{"compound": "rhombohedral GdNa3I3Br3", "space_group": "R3", "method": "an estimate of Ce³⁺'s light (r²SCAN+U ΔSCF and a learned potential's force constants)", "estimated Stokes shift for trivalent cerium [eV]": 0.09, "estimated FWHM of each of the two Ce³⁺ emission bands at room temperature [meV]": 113}